In experiments on RuO2 (P42/mnm), the band gap is 0 eV (a metal, no gap). modified-fluorite RuO2 was studied in PBE0, where its calculated VBM–CBM gap equals 1.69 eV.

In experiments on Cu3Au (Pm-3m), the Debye temperature is 284 K. L12 Cu3Au [Pm-3m] was studied in r2SCAN+D3, where its vL equals 4.44 km s⁻¹, its transverse sound velocity equals 2.13 km s⁻¹ and its characteristic Debye temperature Θ equals 301 K.

Experimentally, Ta2C (P-3m1) has a formation enthalpy of -51 kcal/mol (298 K). anti-CdI2-type Ta2C was studied in r2SCAN-L, where its enthalpy of formation equals -0.62 eV atom⁻¹.

As measured, MnGeO3 (Pbca) has a volume of 12.20 Å³/atom (diffraction). orthopyroxene MnGeO3 was studied in PBE+D3 (remark: D3 may have made this false), where its cell volume per atom equals 12.3 Å3/atom.

Measurements on Rb3Sb2Br9 (P-3m1) find an optical gap of 2.48 eV. Rb3Sb2Br9 [P-3m1] (using the r2SCAN-rVV10 relaxed structure) was studied in HSE06 with spin-orbit coupling, where its calculated minimum direct energy gap equals 2.22 eV.

In the lab, EuMnO3 (Pnma) shows a = 5.866, b = 7.448, c = 5.34 Å (diffraction, on the paper's own axes). Within r2SCAN+D3, orthorhombic EuMnO3 is found to have a lattice parameter a of 5.401 Å, a cell length b of 7.660 Å and a cell parameter along the c axis of 5.389 Å.

Measurements on SrO (Fm-3m) find a shear modulus of 58.7 GPa, a Young's modulus of 143 GPa (cubic, polycrystal, 293 K, isotropic average from single-crystal data), a Poisson's ratio of 0.21 (cubic, polycrystal, 293 K), a C11 of 160.1 GPa (rock salt, single crystal) and a C12 of 45 GPa (NaCl type, single crystal, 298 K). Within vdW-DF3-opt2, rocksalt SrO is found to have a modulus of elasticity in shear (isotropic) of 59.8 GPa, a Young's modulus of a randomly oriented polycrystal of 148 GPa, a ν_iso of 0.234, a single-crystal elastic constant C11 of 186 GPa, a single-crystal elastic constant C12 of 46.1 GPa and a single-crystal elastic constant C13 of 46.1 GPa.

In the lab, YAg (Pm-3m) shows a volume of 23.52 Å³/atom (diffraction). Within r2SCAN+D4, B2 YAg is found to have a cell volume per atom of 23.6 Å3/atom.

half-Heusler ZrCoSb was studied in vdW-DF3-opt2, where its enthalpy of formation equals -0.77 eV atom⁻¹.

When CoTiO3 (R-3) is measured, the formation enthalpy is -1208 kJ/mol (298 K, Kubaschewski's thermochemical tables). Within HSEsol, CoTiO3 [R-3] is found to have an enthalpy of formation of -2.59 eV atom⁻¹.

Experimentally, Al2O3 (R-3c) has a band gap of 8.7 eV (hR10, ceramic, >99% purity). α-Al2O3 was studied in r2SCANh, where its calculated minimum direct energy gap equals 8.17 eV.

Within r2SCANh, C14 YOs2 [P63/mmc] is found to have a cell volume per atom of 17.8 Å3/atom.

Y2Mo4O15 [P21/c] (based on the r2SCAN crystal structure) was studied in G0W0@PBE, where its calculated minimum direct energy gap equals 5.69 eV.

In the lab, Ca4Al6WO16 (sodalite type) shows a bulk modulus of 59 GPa. Ca4Al6WO16 [I-43m] was studied in RPBE, where its bulk modulus equals 77 GPa.

Ag2Nb(S2)(P2S6) [Pnma] (based on the r2SCAN crystal structure) was studied in G0W0@HSE06, where its calculated VBM–CBM gap equals 3.16 eV.

Within r2SCANh, Ba3Gd2P4S16 [Pbcn] (remark: in its own antiferromagnetic order) is found to have a magnetic moment of 0.00 μB/atom.

Within DFT-LDA, rock-salt LaS [Fm-3m] (remark: without LO-TO splitting) is found to have a highest Γ-point phonon frequency of 275 cm^-1.

Experimentally, OsAl2 (I4/mmm) has a = 3.162, c = 8.302 Å. MoSi2-type OsAl2 was studied in r2SCANh, where its lattice parameter a equals 3.148 Å and its cell parameter along the c axis equals 8.299 Å.

Measurements on Pb5Ge3O11 (P3) find a bulk modulus of 39.51 GPa (trigonal, single crystal, 298 K, Hill average of single-crystal constants, adiabatic, ultrasonic pulse). Within vdW-DF3-opt2, Pb5Ge3O11 [P3] is found to have a bulk modulus of 39 GPa.

Experiment gives MnS (Fm-3m) an ordered moment of 5 μB (α, for Mn, low temperature, neutron diffraction). Within r2SCAN meta-GGA, alpha-MnS is found to have a site-resolved spin magnetic moment of Mn of 4.30 μB.

Ba4Ru3O10 [Cmce] was studied in vdW-DF3-opt2, where its single-crystal elastic constant C33 equals 166 GPa, its single-crystal elastic constant C44 equals 49.3 GPa and its single-crystal elastic constant C66 equals 43.5 GPa.

Within PBE0, Na2SrGeS4 [R3c] is found to have an enthalpy of formation of -1.32 eV atom⁻¹.

Within optB86b-vdW, Mn2Al3Si3O11(OH)3 [P21/m] (remark: in its own antiferromagnetic order) is found to have a magnetic moment of 0.00 μB/atom.

Experiment gives Nd4InSbS9 (P43212) a volume of 23.53 Å³/atom (293 K, diffraction). Within HSEsol, Nd4InSbS9 [P43212] is found to have a cell volume per atom of 23.4 Å3/atom.